formula & symmetry & case & functional & remark & result & observed \\
\hline
rhombohedral Sc$_2$RuFeO$_6$ & R3 & - & SevenNet-0 (machine-learned potential) & - & mean atomic volume 11 Å3/atom & - \\
rhombohedral PbSiCSn & R3m & - & rVV10 & without LO-TO splitting & highest optical phonon frequency at Γ 711 cm⁻¹ & - \\
hexagonal ordered Na$_{0.5}$Li$_{0.5}$Te & P6$_3$/mmc & at a pressure of 1.5 GPa & DFT-PBE & - & mean atomic volume 28 Å3/atom & - \\
rhombohedral CsBiF$_6$ (cesium hexafluorobismuthate) & R-3 & under biaxial strain of -0.5% in the (0001) plane & PBE+D3 & - & calculated direct band gap 2.924 eV & - \\
trigonal AlBN$_2$ & P-3m1 & at a pressure of 6 GPa & PBE+D3(BJ) & - & unit cell dimension a 2.848 angstrom; cell length c 12.10 angstrom; theoretical density 2.572 g/cm³; mean nearest-neighbor separation 1.644 angstrom; min. Al–1NN distance 1.644 angstrom; largest Al–ligand distance in the first coordination shell 1.644 angstrom & - \\
monoclinic ZrGeSiO$_6$ & P2 & at a pressure of 10 GPa & mBJ & doubtful & electron effective mass m* 4.52 m_0 & - \\
monoclinic Ga$_2$Al$_2$GeO$_8$ & C2/m & uniaxially strained by +2.4% along [001], zero transverse strain & DFT-PBE & - & E(ε) − E(0) 5.045 meV atom⁻¹; σ$_{uniaxial}$ (tensile > 0) 6.451 GPa & - \\
hexagonal Ca$_2$Ge (dicalcium germanide) & P6$_3$/mmc & - & DFT-PBEsol & - & mean atomic volume 26 Å3/atom & Ca2Ge (P63mc): volume 31.39 Å³/atom (diffraction) \\
HfTaN2 & P-6m2 & +0.5% uniaxial strain along [0001] & RPBE+SOC & - & N(E) within ~0.2 eV of E$_F$ 0.310 states/eV per atom; avg. Fermi velocity v$_F$ 4.933 10⁵ m/s & - \\
pyrochlore TaAgO3 & Fd-3m & - & DFT (LDA) & - & mean atomic volume 14 Å3/atom & TaAgO3 (R3c): volume 12.10 Å³/atom (diffraction) \\
potassium nitrate phase IV & Pnma & under biaxial strain of +2% in the (001) plane & DFT (LDA) & - & largest O–ligand distance in the first coordination shell 1.254 angstrom; out-of-plane strain ε$_⊥$ for the (001) orientation -2.017 % & - \\
TiPtAl2 & Fm-3m & - & DFT-r2SCAN & - & calculated band gap E$_g$ 0.0 eV & - \\
trigonal ordered Cd$_{0.5}$Mg$_{0.5}$Te & P3m1 & - & DFT-PBE & - & formation energy -0.7 eV atom⁻¹ & - \\
HfTiPt2S8 & C2/m & - & DFT-PBE & - & mean atomic volume 21 Å3/atom & - \\
2H-zinc sulphide & - & under uniaxial strain of -3% in the [11-20] direction & SevenNet-0+D3(BJ) (machine-learned potential) & - & E(ε) − E(0) 4.627 meV atom⁻¹; σ$_{uniaxial}$ (tensile > 0) -2.526 GPa & - \\
zinc-blende AlP & F-43m & - & DFT-PBEsol & - & calculated direct band gap 3.132 eV & smallest direct gap 3.63 eV (zincblende, at zone centre, extrapolated to 0 K) \\
orthorhombic TiZrGe & Cmcm & under biaxial strain of +1.2% in the (001) plane & DFT-PBEsol & - & D(E$_F$) 1.210 states/eV per atom; E(ε) − E(0) 3.972 meV atom⁻¹; direction-averaged in-plane stress σ$_{ip}$ (positive for tension) 3.045 GPa & - \\
BaSrTi2O6 & R3m & - & WC & - & calculated direct band gap 2.066 eV & BaSrTi2O6 (alloy, Pm-3m): smallest direct gap 3.96 eV (film, optical transmittance) \\
tetragonal MnCo$_6$Pt & P4/mmm & under uniaxial strain of -2% in the [110] direction & DFT-PBEsol & doubtful & N(E) within ~0.2 eV of E$_F$ 1.124 states/eV per atom; spin polarization near E$_F$ -52.01 %; maximum spin magnetic moment on a single atom 2.448 μ_B; E(ε) − E(0) 5.364 meV atom⁻¹; σ$_{uniaxial}$ (tensile > 0) -8.151 GPa & - \\
ZrTaN2 & P-3m1 & - & PET-OMat-S (machine-learned potential) & - & formation energy -1.2 eV atom⁻¹ & - \\
orthorhombic V$_2$GeO$_4$F$_2$ & Pnma & - & r2SCAN+rVV10 & doubtful: it includes the strain energy of another functional's geometry & formation energy -2.6 eV atom⁻¹ & - \\
anatase TiO2 & I41/amd & +1% uniaxial strain along [110], other dimensions held & GFN1-xTB (tight binding) & - & E(ε) − E(0) 0.832 meV atom⁻¹; σ$_{uniaxial}$ (tensile > 0) 2.571 GPa & - \\
rock-salt LiCl & Fm-3m & +3% biaxial strain in the (110) plane & PBE+D4 & doubtful & hole eff. mass (directional harmonic avg.) 1.158 m_0 & - \\
trigonal ordered In$_{0.5}$Ga$_{0.5}$Sb & P3m1 & - & PBE0 & doubtful: the run may have ended in a false, metastable or unconverged electronic or spin state & calculated band gap E$_g$ 0.0 eV & In0.5Ga0.5Sb (alloy, F-43m): band gap 0.43 eV \\